## TaTiN in P4/nmm, No. 129, +0.5% biaxial strain parallel to (100)
DFT-PBE results
cell volume per atom: 12.8 A^3/atom

## CuAl7 in C2/m, No. 12, -2.4% biaxial strain parallel to (001)
DFT-r2SCAN results
cell volume per atom: 14.9 A^3/atom

## CaEu2Zn8 in Immm, No. 71
PBE+U results
cell volume per atom: 22.2 A^3/atom

## cadmium germanium arsenide (CdGeAs2) in P3m1, No. 156, under an applied pressure of 2 GPa
PBE+D3 results
cell volume per atom: 25.3 A^3/atom

## cubic vanadium monocarbide
DFT-r2SCAN results
cell volume per atom: 8.9 A^3/atom
measured: volume 9.14 Å³/atom (diffraction)

## RuCo4Ni2 in Cm, No. 8, -0.8% biaxial strain parallel to (010)
DFT-PBEsol results
cell volume per atom: 10.7 A^3/atom

## SiSn in F-43m, +2% uniaxial strain along [111]
rSCAN results
cell volume per atom: 27.7 A^3/atom

## Cu2InAlO4 in Imm2, No. 44
DFT-PBE results
cell volume per atom: 12.2 A^3/atom

## GeSi3O8 in C2, No. 5, uniaxial [010] strain of -0.8%
rigid-ion Morse (force field) results
cell volume per atom: 14.3 A^3/atom

## Ba2Mn2Sb3Bi in I4mm, No. 107, +3% biaxial strain parallel to (001)
DFT-PBE results
cell volume per atom: 32.3 A^3/atom

## InGaPAs in P3m1
PET-MAD-S 1.6 (machine-learned potential) results
cell volume per atom: 24.2 A^3/atom

## BiSbS3 in R3m, No. 160
PBE+D3(BJ) results
cell volume per atom: 24.5 A^3/atom

## CoRuNi2 in C2/m, No. 12
PET-OMat-S (machine-learned potential) results
cell volume per atom: 11.6 A^3/atom

## NiCdPb8 in C222
PET-OMat-S (machine-learned potential) results
cell volume per atom: 29.9 A^3/atom

## YScGa2O6 in P21/c, -2% biaxial strain in the (001) plane
DFT-PBEsol results
cell volume per atom: 11.5 A^3/atom

## BaSrRuO4 in I4mm, No. 107, +1% biaxial strain parallel to (001)
DFT-PBE results
cell volume per atom: 15.2 A^3/atom

## HfNiGe2Si2 in C2, No. 5
DFT-PBEsol results
cell volume per atom: 15.2 A^3/atom

## HfSiC2 in P63mc
DFT-PBEsol results
cell volume per atom: 13.0 A^3/atom

## perite PbBiO2Cl, -2% biaxial strain parallel to (100)
PET-OMat-S+D3(BJ) (machine-learned potential) results
cell volume per atom: 19.0 A^3/atom
measured: unstrained PbBiO2Cl (Cmcm): volume 19.49 Å³/atom (diffraction)

## FeCo3 in Pmmm, No. 47, uniaxial [010] strain of +1%
EAM (force field) results
cell volume per atom: 11.2 A^3/atom

## AlB3N4 in Imm2, at 0.5 GPa
PBE+D3(BJ) results
cell volume per atom: 9.7 A^3/atom

## InAlP2 in P-4m2, No. 115, uniaxial [001] strain of +1%
PBEsol+D3(BJ) results
cell volume per atom: 22.6 A^3/atom

## SnGe5Si2 in P3m1, No. 156, uniaxial [0001] strain of -1.5%
DFT-r2SCAN results
cell volume per atom: 23.2 A^3/atom

## CdIn2HfO6 in P-6m2, No. 187
r²SCAN+rVV10 results
cell volume per atom: 13.6 A^3/atom

## BaPr2MnO5 in P4/mbm, No. 127
PBE+U results
cell volume per atom: 15.3 A^3/atom

## Bi3SbTe6 in Pm, No. 6, uniaxial [100] strain of +1.2%
r²SCAN+D3(BJ) results
cell volume per atom: 34.6 A^3/atom

## TiTaFe6 in P63/mmc, No. 194
DFT-PBE results
cell volume per atom: 12.7 A^3/atom

## PtCoAl4 in P4/mmm
MACE-MPA-0 (machine-learned potential) results
cell volume per atom: 16.1 A^3/atom

## nickel monoaluminide (NiAl) in C2/m, No. 12
DFT-PBEsol results
cell volume per atom: 12.2 A^3/atom
measured: NiAl (Pm-3m): volume 11.96 Å³/atom (diffraction)

## β′-TaRu, uniaxial [100] strain of +3.6%
PET-OMAD-S (machine-learned potential) results
cell volume per atom: 15.5 A^3/atom
measured: unstrained TaRu (P4/mmm): volume 15.37 Å³/atom (diffraction)

## Ge3Si in R3m, No. 160, -1.5% biaxial strain parallel to (0001)
GFN1-xTB (tight binding) results
cell volume per atom: 23.3 A^3/atom

## HfZrTi2N4 in Cmmm, No. 65, +3% biaxial strain parallel to (001)
DFT-PBE results
cell volume per atom: 11.4 A^3/atom